Simulation summary

Hg1 O4 W1 [C2/c] by DFT-r2SCAN => volume per atom 13.7 Å³ per atom; vs experiment: volume 13.47 Å³/atom (295 K, diffraction)
Ca4 Cd1 O5 [I4/m] by DFT-r2SCAN => rigidity modulus 75 GPa, Young's modulus 186 GPa